Simulation summary

cubic ZrN ((111) in-plane biaxial strain of +1.5%) was studied in LDA, where its density of states within about 0.2 eV of the Fermi level equals 0.321 states/eV per atom, its mean Fermi velocity equals 10.21 10⁵ m/s, its Drude plasma energy (mean over directions) equals 8.820 eV, its Drude plasma energy (in the basal plane) equals 8.794 eV, its Drude plasma energy (along c) equals 8.874 eV and its resistivity times mean free path, ρλ (mean over directions) equals 6.664 10⁻¹⁶ Ω m². In experiments on ZrN (Fm-3m), the plasma energy is 8.08 eV (film, Drude-Lorentz fit to a published dielectric function), the plasma energy is 8.07 eV (at room temperature, by spectroscopic ellipsometry, on an epitaxial film) and the plasma energy is 7.66 eV (film, 295 K, Drude-Lorentz fit to published optical spectra).
In3GaSe2S2 in R3m ([11-20] axis strained uniaxially by +1.5%) was studied in r²SCAN+D3(BJ), where its energy relative to the unstrained cell equals 1.290 meV/atom and its uniaxial stress, positive in tension equals 1.026 GPa.
Within HISS, Al3BN3P in P3m1 (in the Ga3BN3P lattice) is found to have a theoretical band gap of 2.8 eV.
indium scandium oxide (InScO2) in R-3m was studied in SevenNet-l3i5 (machine-learned potential), where its volume equals 16 Å³ per atom.
ordered Mg0.4Cd0.6S in R3m ((0001) in-plane biaxial strain of -0.75%) was studied in MN15, where its theoretical smallest direct gap equals 4.030 eV.
Within PBEsol, geversite (PtSb2) ((001) in-plane biaxial strain of -1.5%) is found to have a volume of 22 Å³ per atom. Experimentally, unstrained PtSb2 (Pa-3) has a volume of 22.28 Å³/atom (diffraction).
Within MS0, Cd4SSe2Te in Amm2 is found to have a mean electron mass of 0.09 electron masses.
manganese niobium vanadium oxide (MnNbVO6) in P1 (in the CuNbVO6 lattice) was studied in r2SCAN, where its largest spin moment on one atom equals 4.147 μB.
Hf3BN2 in Immm ((001) in-plane biaxial strain of -0.75%) was studied in r2SCAN, where its lowest optical phonon at the zone centre (negative if imaginary) equals 124.7 cm⁻¹.
Within PBEsol+D3, CdZnSi2As4 in I-4 is found to have a volume of 22 Å³ per atom.
Within r2SCAN, Sn4SSe2Te in C2/m is found to have a volume of 28 Å³ per atom.
the V-Ru-Zn compound VRu2Zn in P4/mmm (ε = -1.5% along [110], all other strain components zero) was studied in HSE03, where its lowest optical phonon at the zone centre (negative if imaginary) equals 97.32 cm⁻¹.